{"formula": "HgCd4S5", "sg": "R3m", "xc": "r2SCAN", "average volume per atom [Å3/atom]": 25.5}
{"formula": "Fe3Ir8", "sg": "C2/m, monoclinic", "xc": "r2SCAN", "average volume per atom [Å3/atom]": 13.7}
{"formula": "Cs3B3Se10", "sg": "P-1, triclinic", "xc": "r2SCAN+rVV10", "average volume per atom [Å3/atom]": 28.5, "experiment": "volume 28.71 Å³/atom (diffraction)"}
{"formula": "α-Li5AlO4", "xc": "r2SCAN", "average volume per atom [Å3/atom]": 9.2, "experiment": "Li5AlO4 (Pmmn): volume 9.36 Å³/atom (diffraction)"}
{"formula": "HgAs2", "sg": "P63/mmc, hexagonal", "xc": "optB86b-vdW", "average volume per atom [Å3/atom]": 26.3}
{"formula": "BaMgSi", "sg": "Pnma, orthorhombic", "xc": "HSE06", "average volume per atom [Å3/atom]": 27.7, "experiment": "BaMgSi (P4/nmm): volume 27.88 Å³/atom (diffraction)"}
{"formula": "Sb10Se3", "sg": "R-3m, rhombohedral", "xc": "r2SCAN+D4", "average volume per atom [Å3/atom]": 29.7}
{"formula": "Pd3Zn4", "sg": "Immm, orthorhombic", "xc": "r2SCAN", "average volume per atom [Å3/atom]": 13.9}
{"formula": "Al2GeSe", "sg": "I-42d, tetragonal", "xc": "r2SCAN+rVV10", "average volume per atom [Å3/atom]": 23.4}
{"formula": "Ra2Mn2Bi2O", "sg": "P63/mmc, hexagonal", "xc": "r2SCAN+rVV10", "average volume per atom [Å3/atom]": 30.0}
{"formula": "Rb2CuSb", "sg": "Cmcm, orthorhombic", "xc": "r2SCAN+rVV10", "average volume per atom [Å3/atom]": 35.2}
{"formula": "NbWNi6", "sg": "P4/mmm, tetragonal", "xc": "r2SCAN", "average volume per atom [Å3/atom]": 11.8}
{"formula": "Zr3GeO8", "sg": "I-42m, tetragonal", "xc": "r2SCAN", "average volume per atom [Å3/atom]": 11.0, "experiment": "volume 10.91 Å³/atom (diffraction)"}
{"formula": "Sr2La2O5", "sg": "Cmcm, orthorhombic", "xc": "HSE06", "average volume per atom [Å3/atom]": 17.4}
{"formula": "RbPrTe4", "sg": "P4/nbm", "xc": "r2SCAN", "average volume per atom [Å3/atom]": 37.7, "experiment": "volume 36.39 Å³/atom (diffraction)"}
{"formula": "Mg3V2O8", "sg": "C2/m", "xc": "r2SCAN+rVV10", "average volume per atom [Å3/atom]": 11.8}
{"formula": "Na2Se2", "sg": "P63/mmc, hexagonal", "xc": "r2SCAN+rVV10", "average volume per atom [Å3/atom]": 24.7}
{"formula": "Ni5GaAl2", "sg": "Cmmm", "xc": "r2SCAN", "average volume per atom [Å3/atom]": 11.4}
{"formula": "NaMnGe2O6", "sg": "C2/c", "xc": "r2SCAN", "average volume per atom [Å3/atom]": 11.6}
{"formula": "LuYGa6", "sg": "P63/mmc", "xc": "r2SCAN", "average volume per atom [Å3/atom]": 18.6}
{"formula": "Sr2Sc2(B2O5)(BO3)2", "sg": "P-1, triclinic", "xc": "r2SCAN", "average volume per atom [Å3/atom]": 11.6, "experiment": "volume 11.60 Å³/atom (diffraction)"}
{"formula": "InNbO4", "sg": "P2/c", "xc": "r2SCAN", "average volume per atom [Å3/atom]": 12.1, "experiment": "volume 11.96 Å³/atom (diffraction)"}
{"formula": "Mg3V4(PO4)6", "sg": "P-1, triclinic", "xc": "r2SCAN+U", "average volume per atom [Å3/atom]": 11.0}
{"formula": "LiIn5O8", "sg": "F-43m, cubic", "xc": "HSE06", "average volume per atom [Å3/atom]": 13.1}